DFT results

MnF$_4$ in Cmce by r²SCAN+U => ΔE$_f$ -2.38 eV per atom; vs experiment: MnF4 (phase not stated): formation enthalpy -2.297 eV/atom (298 K)
Ti$_3$Cu$_3$Sb$_4$ in Cmcm by r²SCAN+rVV10 => ΔE$_f$ -0.23 eV per atom
Cu$_2$OF$_2$ in Fddd by r²SCAN+U+rVV10 => mass per unit volume 4.30 g/cc, energy relative to the most stable decomposition products 96 meV per atom
ZnMoN$_2$ in P6$_3$mc by HSE => computed minimum direct band gap 2.11 eV
Sn3SiO5 in Pmc21 by r²SCAN+rVV10 => net magnetization 0.00 Bohr magnetons per atom
Gd$_2$VO$_5$ in P2$_1$/m by r²SCAN+U => mean atomic volume 13.7 Å^3/atom
Sr4Tc5O15 in P4/m by r²SCAN => bulk elastic modulus 196 GPa
Mg$_3$InN$_3$ in P4$_1$ by r²SCAN => mass per unit volume 4.21 g/cc, energy relative to the most stable decomposition products 21 meV per atom, cohesive energy 3.79 eV per atom
SnWO4 in Pnna by r²SCANh => mean atomic volume 13.7 Å^3/atom; vs experiment: volume 13.65 Å³/atom (diffraction)
VCo$_3$Be$_2$ in Cmcm, double counting: fixed, bands: pbesol, kelvin: 600 by PBEsol+DMFT at 600 K with a fixed double counting, paramagnetic => gap in the paramagnetic DMFT spectral function 0.0 eV, m*/m$_{DFT}$ from DMFT 1.32, DMFT Sommerfeld coefficient per mole of formula units 3.1 mJ/(mol K²), largest persistent on-site moment along one axis in the paramagnetic DMFT solution 0.07 μ_B, largest instantaneous local magnetic moment along one axis from DMFT 1.78 μ_B
LiAlHO in Cm by r²SCAN+rVV10 => mass per unit volume 2.31 g/cc, energy relative to the most stable decomposition products 58 meV per atom, cohesive energy 4.23 eV per atom, DOS at the Fermi level 0.06 per eV per atom
K$_2$Ti$_5$Te$_8$ in Pm by r²SCAN (remark: the magnetic order is undecided) => net magnetization 0.40 Bohr magnetons per atom